Simulation summary

Experiment gives GaN (P63mc) a formation enthalpy of -130 kJ/mol (a quantity whose measured values have been debated). Within B3LYP, wurtzite GaN is found to have a heat of formation of -0.5 eV/atom.
orthorhombic BiTaO4 was studied in HSE06+D3 (remark: of the electrons alone, at long wavelengths), where its real part of the refractive index equals 2.25 and its optical birefringence equals 0.0653.
Within RPBE, Sc3CrO6 (R-3, No. 148) (remark: without LO-TO splitting) is found to have a highest-frequency Γ mode without LO–TO splitting of 642 cm-1.
In the lab, Bi4Ge3O12 (I-43d) shows a static permittivity of 16 (cubic, single crystal, unclamped). Bi4Ge3O12 (I-43d) was studied in PBE0, where its static dielectric constant κ equals 14.
Within HSE06, Ni3(BO3)2 (Pnnm) is found to have an ion-clamped dielectric constant of 3.61.
As measured, ZnAs (Pbca) has a = 5.679, b = 7.277, c = 7.559 Å (powder, X-ray diffraction, on the paper's own axes). CdSb-type ZnAs was studied in r2SCAN+D4, where its lattice constant a equals 5.648 Å, its b equals 7.212 Å and its lattice constant c equals 7.527 Å.
Ni3V2O8 (Cmce) was studied in PBE+D3 (remark: D3 may have made this false), where its heat of formation equals -1.6 eV/atom.
Experimentally, Ba4Ru3O10 (Cmce) has an ordered moment of 1 μB (for Ru, roughly, the largest, on the Ru at the trimers' ends). Within rev-vdW-DF2, Ba4Ru3O10 (Cmce, No. 64) is found to have a μ_spin(Ru) of 0.72 μ_B.
Within HSE06, NaVSi2O6 (C2/c) is found to have a computed bandgap energy of 3.4 eV.
In the lab, ErVO4 (I41/amd) shows a C33 of 313 GPa (Brillouin scattering), a C44 of 50.1 GPa (Brillouin scattering) and a C66 of 17.7 GPa (Brillouin scattering). Within r2SCAN+D3, zircon-type ErVO4 is found to have an elastic constant C33 of 341 GPa, an elastic constant C44 of 51.8 GPa and an elastic constant C66 of 20.4 GPa.
As measured, Ba6SbB3S12 (P21/c) has a volume of 25.59 Å³/atom (293 K, diffraction). Ba6SbB3S12 (P2_1/c, No. 14) was studied in vdW-DF3-opt2, where its atomic volume equals 25 Å³/atom.
Within BEEF-vdW, Tl2Te3 (Cc, No. 9) is found to have a lattice constant a of 12.355 Å, a b of 6.972 Å, a lattice constant c of 10.627 Å and a crystallographic angle β of 121.67 deg.